La₃Rh₄Ga₄ [Immm, orthorhombic] was studied in r2SCAN, where its density equals 7.999 g/cm³, its mean distance to the nearest neighbour equals 2.676 Å, its lattice constant a equals 4.250 Å, its lattice constant b equals 4.377 Å, its lattice constant c equals 24.71 Å and its mean distance from the Ga site to its first shell of neighbours equals 2.494 Å.

Within PBEsol, Nb15Co [Cmmm] is found to have a density of 8.857 g/cm³, a mean distance to the nearest neighbour of 2.755 Å, a lattice constant a of 6.477 Å, a lattice constant b of 9.305 Å, a lattice constant c of 9.036 Å and a mean distance from the Nb site to its 8 nearest neighbours of 2.810 Å.

Within r2SCAN, BeFeSi [I4mm, tetragonal] is found to have a density of 5.392 g/cm³, a mean distance to the nearest neighbour of 2.301 Å, a lattice constant a of 2.795 Å, a lattice constant c of 7.326 Å and a mean distance from the Fe site to its 10 nearest neighbours of 2.341 Å. As measured, BeFeSi (Γ) has a density of 5.13 g/cm³.

Within r2SCAN, Zr₃ScPt₄Pd₈ [I4/mmm, tetragonal] is found to have a density of 12.68 g/cm³, a mean distance to the nearest neighbour of 2.811 Å, a lattice constant a of 7.958 Å, a lattice constant c of 8.068 Å and a mean distance from the Sc site to its 12 nearest neighbours of 2.827 Å.

Na2CdGeS4 [Pmn21] was studied in r2SCAN, where its density equals 2.960 g/cm³, its mean distance to the nearest neighbour equals 2.368 Å, its lattice constant a equals 7.834 Å, its lattice constant b equals 7.713 Å, its lattice constant c equals 6.671 Å and its mean distance from the Na site to its 4 nearest neighbours equals 2.730 Å.

Within r2SCAN, Hf₃Zr₂TiPd₆ [Cmm2, orthorhombic] is found to have a density of 10.83 g/cm³, a mean distance to the nearest neighbour of 2.712 Å, a lattice constant a of 4.796 Å, a lattice constant b of 14.40 Å, a lattice constant c of 6.235 Å and a mean distance from the Pd site to its 14 nearest neighbours of 3.028 Å.

Nb3Au [Pm-3n] (-2.4% biaxial strain in the (001) plane) was studied in r2SCAN, where its density equals 11.51 g/cm³, its mean distance to the nearest neighbour equals 2.631 Å, its shortest distance from Au to its first shell of neighbours equals 2.853 Å, its longest distance from Au to its first shell of neighbours equals 2.933 Å and its strain normal to the (001) plane equals 1.685 %.

Within PBEsol, CsS₃F [R3m, rhombohedral] is found to have a density of 2.383 g/cm³, a mean distance to the nearest neighbour of 2.437 Å, a lattice constant a of 6.199 Å, a lattice constant c of 15.58 Å and a mean distance from the F site to its 3 nearest neighbours of 2.352 Å.

ordered AlTe₀.₅Se₀.₅ [P3m1, trigonal] was studied in HSE06+D3, where its density equals 3.812 g/cm³, its mean distance to the nearest neighbour equals 2.542 Å, its lattice constant a equals 3.905 Å, its lattice constant c equals 34.37 Å and its mean distance from the Al site to its 4 nearest neighbours equals 2.558 Å.

Within PBEsol, Ru4CuRh3Co6 [Pm] is found to have a density of 10.94 g/cm³, a mean distance to the nearest neighbour of 2.520 Å, a lattice constant a of 4.501 Å, a lattice constant b of 2.612 Å, a lattice constant c of 14.67 Å and a β of the conventional cell of 95.96 °.

Ba₂Ag₃Se₂Te₂ [I4/mmm, tetragonal] was studied in r2SCAN, where its density equals 6.182 g/cm³, its mean distance to the nearest neighbour equals 2.901 Å, its lattice constant a equals 5.369 Å, its lattice constant c equals 18.85 Å and its mean distance from the Te site to its 2 nearest neighbours equals 2.684 Å.

Within r2SCAN, rock-salt cadmium(II) telluride (under biaxial strain of -1.5% in the (110) plane) is found to have a density of 7.192 g/cm³, a mean distance to the nearest neighbour of 2.997 Å, a shortest distance from Cd to its first shell of neighbours of 2.997 Å, a longest distance from Cd to its first shell of neighbours of 3.041 Å and a strain normal to the (110) plane of 1.427 %. In experiments on unstrained CdTe (F-43m), the density is 5.849 g/cm³.

cubic Pb2ScTaO6 [Fm-3m] was studied in HSE06, where its density equals 9.100 g/cm³, its mean distance to the nearest neighbour equals 2.169 Å, its lattice constant a equals 8.130 Å and its mean distance from the Ta site to its 6 nearest neighbours equals 1.979 Å. As measured, Pb2ScTaO6 (Fm-3m) has a = 8.136 Å (powder X-ray diffraction).

Within r2SCAN, Zr2Ni12Si7 [P-3] is found to have a density of 7.009 g/cm³, a mean distance to the nearest neighbour of 2.314 Å, a lattice constant a of 9.143 Å, a lattice constant c of 3.545 Å and a mean distance from the Zr site to its 20 nearest neighbours of 3.042 Å.

zirconium orthogermanate [Cm, monoclinic] was studied in r2SCAN, where its density equals 4.847 g/cm³, its mean distance to the nearest neighbour equals 1.858 Å, its lattice constant a equals 12.37 Å, its lattice constant b equals 3.801 Å, its β of the conventional cell equals 107.0 ° and its mean distance from the Zr site to its first shell of neighbours equals 2.076 Å.

Within r2SCAN, Mg₂Zn₂S₃Te [R3m, rhombohedral] is found to have a density of 3.582 g/cm³, a mean distance to the nearest neighbour of 2.413 Å, a lattice constant a of 4.020 Å, a lattice constant c of 40.06 Å and a mean distance from the Mg site to its 4 nearest neighbours of 2.570 Å.

HfSnPt₃Se₁₀ [P3m1, trigonal] was studied in r²SCAN+rVV10, where its density equals 8.067 g/cm³, its mean distance to the nearest neighbour equals 2.583 Å, its lattice constant a equals 3.749 Å, its lattice constant c equals 28.27 Å and its mean distance from the Hf site to its 6 nearest neighbours equals 2.669 Å.

Sr₂SnTe₃ [P-3m1, trigonal] was studied in r2SCAN, where its density equals 5.172 g/cm³, its mean distance to the nearest neighbour equals 3.291 Å, its lattice constant a equals 4.673 Å, its lattice constant c equals 11.49 Å and its mean distance from the Sr site to its 6 nearest neighbours equals 3.339 Å.

NiAgSn₈ [C222, orthorhombic] was studied in r2SCAN, where its density equals 7.641 g/cm³, its mean distance to the nearest neighbour equals 2.727 Å, its lattice constant a equals 6.453 Å, its lattice constant b equals 11.61 Å, its lattice constant c equals 6.476 Å and its mean distance from the Ag site to its 8 nearest neighbours equals 2.911 Å.

Within r2SCAN, Ge₂Sn₂SeTe₃ [C2/m, monoclinic] is found to have a density of 6.172 g/cm³, a mean distance to the nearest neighbour of 2.930 Å, a lattice constant a of 14.28 Å, a lattice constant b of 4.294 Å, a lattice constant c of 7.521 Å and a β of the conventional cell of 99.88 °.

Within r2SCAN, Ta3NbMo2 [I4/mmm] (I4/mmm order with 56% unlike pairs) is found to have a density of 13.38 g/cm³, a mean distance to the nearest neighbour of 2.794 Å, a lattice constant a of 4.590 Å and a lattice constant c of 19.50 Å.

Within r2SCAN, Y₂Ni₄InSi₃ [P-4m2, tetragonal] is found to have a density of 6.450 g/cm³, a mean distance to the nearest neighbour of 2.471 Å, a lattice constant a of 4.011 Å, a lattice constant c of 9.787 Å and a mean distance from the Y site to its 17 nearest neighbours of 3.131 Å.

Within HSE06, strontium metaplumbate [R-3c, rhombohedral] is found to have a density of 7.781 g/cm³, a mean distance to the nearest neighbour of 2.216 Å, a lattice constant a of 5.959 Å, a lattice constant c of 14.27 Å and a mean distance from the Pb site to its 6 nearest neighbours of 2.152 Å. Measurements on SrPbO3 (orthorhombic distorted perovskite, Pnma) find a density of 7.79 g/cm³.

cubic potassium chlorostannate [Fm-3m, cubic] (under biaxial strain of +2% in the (001) plane) was studied in r2SCAN, where its density equals 2.673 g/cm³, its mean distance to the nearest neighbour equals 2.685 Å, its shortest distance from Sn to its first shell of neighbours equals 2.432 Å, its longest distance from Sn to its first shell of neighbours equals 2.450 Å and its strain normal to the (001) plane equals -2.120 %. In experiments on unstrained K2SnCl6 (cubic, Fm-3m), the density is 2.71 g/cm³.

Y₆IrTeSe [P-62c, hexagonal] was studied in r2SCAN, where its density equals 6.607 g/cm³, its mean distance to the nearest neighbour equals 3.037 Å, its lattice constant a equals 8.206 Å, its lattice constant c equals 8.035 Å and its mean distance from the Y site to its first shell of neighbours equals 3.358 Å.

CaSnS₂ [R-3m, rhombohedral] was studied in r2SCAN, where its density equals 3.807 g/cm³ and its mean distance to the nearest neighbour equals 2.878 Å.

Within r2SCAN, Nb₄RhCu [Cmmm, orthorhombic] is found to have a density of 9.009 g/cm³, a mean distance to the nearest neighbour of 2.745 Å, a lattice constant a of 4.606 Å, a lattice constant b of 9.114 Å, a lattice constant c of 4.725 Å and a mean distance from the Nb site to its 13 nearest neighbours of 2.944 Å.

AsS2 [C2/m] was studied in HSE06+D3, where its density equals 3.699 g/cm³, its mean distance to the nearest neighbour equals 2.155 Å, its lattice constant a equals 13.23 Å, its lattice constant b equals 3.681 Å, its lattice constant c equals 5.373 Å and its β of the conventional cell equals 107.5 °.

Within r2SCAN, AlMoN₂ [P-3m1, trigonal] is found to have a density of 6.821 g/cm³, a mean distance to the nearest neighbour of 2.055 Å, a lattice constant a of 2.833 Å, a lattice constant c of 5.286 Å and a mean distance from the Al site to its 6 nearest neighbours of 2.004 Å.

TaVS₄ [C2/m, monoclinic] was studied in rVV10, where its density equals 5.251 g/cm³, its mean distance to the nearest neighbour equals 2.430 Å, its lattice constant a equals 24.73 Å, its lattice constant b equals 3.312 Å, its lattice constant c equals 5.717 Å and its β of the conventional cell equals 103.4 °.

Within r2SCAN, ZrWCrC [P-6m2, hexagonal] is found to have a density of 10.29 g/cm³, a mean distance to the nearest neighbour of 2.267 Å, a lattice constant a of 2.955 Å, a lattice constant c of 14.48 Å and a mean distance from the W site to its 12 nearest neighbours of 2.944 Å.

KSn₂As₂ [R-3m, rhombohedral] was studied in r2SCAN, where its density equals 4.960 g/cm³, its mean distance to the nearest neighbour equals 2.833 Å, its lattice constant a equals 4.078 Å, its lattice constant c equals 29.73 Å and its mean distance from the K site to its 6 nearest neighbours equals 3.360 Å.